Computed values

crystal & symmetry & system & method & remark & calculated band gap [eV] & measured \\
\hline
Ca2 Cu9 Sc1 & C2/m & (100) face, 4.1 Å thick & HSE06 & - & 0.00 & - \\
D019 Ti3In & P63/mmc & (10-10) surface, 10.1 Å film & HSE06 & - & 0.00 & - \\
Cd1 S2 Zn1 & Pmc21 & (010) face, 20.6 Å thick & HISS & - & 3.18 & - \\
Ba2HgPSb & P21/m & (010) surface, 11.7 Å film & HISS+SOC & - & 1.11 & - \\
As2 Co2 Mg1 & Fmmm & - & HSE06 & - & 0.00 & - \\
Ag1 Au3 O10 Ru2 & Pmm2 & - & rev-vdW-DF2 & - & 0.00 & - \\
In2 N3 Sc1 & P-3m1 & (10-10) face, 11.3 Å thick & HSE06 & - & 0.00 & - \\
N1 Ti3 Zn1 & R-3m & - & PBEsol+DMFT & - & 0.00 & - \\
Al2 Ga1 P3 & P31m & (10-10) face, 11.6 Å thick & HSE06 & - & 2.43 & - \\
Ca1 Cu3 Ge2 O12 Si2 & C2/m & - & r2SCAN & - & 1.84 & - \\
N2 W1 Zr1 & P-6 & - & HSE03 & - & 0.00 & - \\
Co3Si2Ge2 & Cm & - & PBEsol & - & 0.00 & - \\
Al1 Cu1 Se2 & R3m & - & HSE06 & doubtful & 0.22 & Al1 Cu1 Se2 (I-42d): band gap 2.74 eV (single crystal, 77 K, photoreflectance A exciton) \\
AlBP2 & Pmn21 & - & SCAN+rVV10 & - & 0.81 & - \\
S4 Te2 V1 Zr2 & Cm & two-dimensional crystal, 1-layer & HSE06+D3(BJ) & - & 0.00 & - \\
Mo1 O8 Pb3 & Immm & - & SCAN+rVV10 & - & 0.00 & - \\
Au2 In3 Ir1 Y3 & P-62m & (10-10) face, 6.6 Å thick & LDA (VWN) & - & 0.00 & - \\
Al3 As3 In1 Sb1 & R3m & (11-20) face, 6.3 Å thick & HSE06 & - & 0.85 & - \\
Ge1 Mg2 O4 & Fddd & (001) face, 5.4 Å thick & r2SCAN+D3(BJ)-ATM & - & 3.56 & Ge1 Mg2 O4 (spinel, Fd-3m): optical gap 5.1 eV (film, spectroscopic ellipsometry) \\
C2 Hf1 Si1 & Pmc21 & - & GW (G0W0@r2SCAN) & - & 0.71 & - \\
Pb3 Se4 Sn1 & P4/mmm & - & SCAN & doubtful: the gap is so narrow that the bands may be crossed or inverted & 0.06 & - \\
Cu2 Pd4 Sc1 Y1 & Cmmm & - & LDA & - & 0.00 & - \\
La5Ga2 & C2/c & - & vdW-DF-cx & - & 0.00 & - \\
Ag1 Hf2 Zn2 & P4/mbm & (101) face, 10.2 Å thick & MS1 & - & 0.00 & - \\